Computed values

| Formula | Space group | Case | Functional | Volume [Å³/atom] | experiment |
|---|---|---|---|---|---|
| rhombohedral GST124 (GeSb2Te4) | R3m | - | r²SCAN+rVV10 | 31.1 | - |
| Zn2Zr3O8 | P63mc | - | r²SCANh | 12.5 | - |
| orthorhombic HfPS | Immm | - | HSE06 hybrid DFT | 17.6 | - |
| orthorhombic PaVO5 | Pma2 | - | r²SCAN+U | 13.5 | - |
| rhombohedral SnSb2Te4 | R-3m | - | r2SCAN meta-GGA | 33.6 | volume = 31.94 Å³/atom (diffraction) |
| orthorhombic Co4Ir5 | Immm | - | r2SCAN meta-GGA | 12.9 | - |
| orthorhombic Ca3Ni4As4 | Immm | - | r2SCAN meta-GGA | 17.7 | - |
| monoclinic BaW2O4(PO4)2 | P21/c | - | r2SCAN meta-GGA | 13.6 | - |
| orthorhombic Y3Mg2Zn9 | Immm | - | r²SCAN+rVV10 | 18.2 | - |
| gallium nitride (GaN) | - | - | r²SCAN+rVV10 | 11.3 | volume = 11.52 Å³/atom (diffraction) |
| ZnIn2SnAs4 | I-42m | - | r2SCAN meta-GGA | 26.9 | - |
| tetragonal LaMgSi2 | I41/amd | - | r²SCAN+rVV10 | 21.5 | - |
| orthorhombic K3GaP2 | Ibam | - | HSE06 hybrid DFT | 29.4 | - |
| AgHgAsO4 | Fdd2 | - | r²SCAN+rVV10 | 13.7 | - |
| BiSe2 | C2/m | - | r²SCAN+rVV10 | 27.8 | - |
| monoclinic MnScO3 | P21/c | - | r2SCAN meta-GGA | 10.4 | - |
| monoclinic Hg2Ge2As3P | C2 | - | r²SCAN+rVV10 | 24.3 | - |
| triclinic Ti2V2O7 | P-1 | - | r2SCAN meta-GGA | 10.4 | - |
| Hf2N | Pnnm | no spin | r2SCAN meta-GGA | 15.3 | - |
| orthorhombic Cd2BeO3 | Cmc21 | - | HSE06 hybrid DFT | 12.1 | - |
| monoclinic Li2SnSe3 | C2/m | - | r2SCAN meta-GGA | 21.3 | Li2SnSe3 (Cc): volume = 25.08 Å³/atom (173 K, diffraction) |
| tetragonal Ba4Nb3O10 | I4/mmm | - | r2SCAN meta-GGA | 14.8 | - |
| tetragonal Cu3AsS4 | - | - | r²SCAN+rVV10 | 17.9 | Cu3AsS4 (Pmn21): volume = 18.37 Å³/atom (diffraction) |
| cubic GdMn3V4O12 | Im-3 | - | r²SCAN+U | 10.3 | - |